PET-OMat-S (machine-learned potential) gives a two-dimensional (2D) nanosheet of Bi6S5Se3Te a ΔEf of -0.4 eV/atom.

DFT (PBEsol) gives the trigonal ordered Cd0.5Hg0.5Te(11-20) surface (P3m1) (4.6 Å film) an ionization potential (IP) of 5.4 eV.

PBE0@PBE predicts that a two-dimensional (2D) nanosheet of γ-GaSe (R3m) (1 layer) has a calculated Eg of 3.5 eV. In the lab, GaSe (R3m) shows a band gap of 3.0 eV (film, doped, 2 layers, 77 K, Scanning tunnelling spectroscopy).

r2SCAN meta-GGA gives the monoclinic ordered Hf0.5Ti0.5Si(010) surface (P2_1/m) (5.6 Å film) (remark: doubtful: it includes the strain energy of another functional's geometry) a surface formation energy of 1.9 J/m^2.

DFT-LDA predicts that a two-dimensional (2D) nanosheet of rhombohedral Cl3Sc (R-3) (1 layer) has a ΔEf of -2.4 eV/atom.

DFT-LDA gives triclinic GeInO7ScSi (P1) (remark: doubtful: it includes the strain energy of another functional's geometry) a mixing enthalpy with respect to C2 ScInSi2O7 and C2 ScInGe2O7 of 4.638 meV/atom.

MACE-MPA-0 (machine-learned potential) predicts that vanadium at the Mo position in hexagonal MoN2 (P6_3/mmc) (1 in 8) has a substitution energy of -0.9 eV.

DFT (PBE) predicts that the point defect Au_Ga in trigonal GaIn2PbSr2 (P3m1) (1 in 4) has a near-Fermi-level density of states (DOS, window half-width ≈ 0.4 eV) of 0.363 states/eV per atom.

DFT (PBEsol) gives the neutral point defect Ge_Si in tetragonal GeMoSi (I4mm) (27-atom cell, from the pure elements) an E_f of 0.5 eV.

HSE06@PBE predicts that orthorhombic GaIn2P3 (Cmc2_1) has a calculated Eg of 1.5 eV.

DFT (PBEsol) gives the cubic AcH2(111) surface (Fm-3m) (6.7 Å film) a work function φ of 2.3 eV.

DFT (PBEsol) gives the neutral point defect V_Mg in cubic ordered Mg0.25Zn0.75O (Pm-3m) (32-atom cell) (remark: doubtful: the moment doesn't fit the electron count, so bands are partly filled on this k-mesh) a M_tot per cell of 1 μB and a maximum site-projected spin moment of 0.056 μB.

HSE06 hybrid DFT gives ε-InSe (P-6m2) a calculated Eg^dir of 1.045 eV. Measurements on it find a band gap of 1.31 eV (4 K, near-band-edge photoluminescence peak).

PBE+D3(BJ) predicts that the monoclinic MgO6Zn5(100) surface (C2) (4.8 Å film) (remark: doubtful: it includes the strain energy of another functional's geometry) has a surface formation energy of 1.3 J/m^2.

PET-OMat-S (machine-learned potential) gives trigonal AlRu3Ti2 (P-3m1) a mean atomic volume of 14 Å³ per atom.

SevenNet-0 (machine-learned potential) gives rutile HfO2 (P4_2/mnm) a mean atomic volume of 13 Å³ per atom. When HfO2 (P21/c) is measured, the volume is 11.53 Å³/atom (diffraction).